[rVV10] TiVTe4 (No. 10): computed band gap = 0.00 eV
[DFT (PBE)] Sc4AlN5 (C2/m), -2% biaxial strain in the (010) plane: maximum distance from Sc to its first-shell neighbors = 2.261 Å, strain component in the direction normal to (010) = 0.988 %
[DFT (PBE)] CsVBr3 (P63/mmc), spins ferromagnetic: magnetic moment = 0.60 Bohr magnetons per atom
[PBE+D3(BJ)] ordered Bi2S1.5Te1.5 (No. 160), +1.5% isotropic strain within the (001) plane: computed band gap = 0.25 eV; vs measured: unstrained Bi2S1.5Te1.5 (alloy, R-3m): band gap 0.2 eV (ARPES at 10-80 K)